DFT results

compound  symmetry  system  method  volume per atom [Å^3/atom]  measured
ZrTiSe₄  I4̄m2  -1.5% uniaxial deformation along [100]  PBEsol  23  unstrained ZrTiSe4 (P2/m): volume 23.13 Å³/atom (diffraction)
zincblende cadmium telluride  F4̄3m  biaxially strained by -0.75% in the (001) plane  PBEsol  34  unstrained CdTe (F-43m): volume 34.01 Å³/atom (diffraction)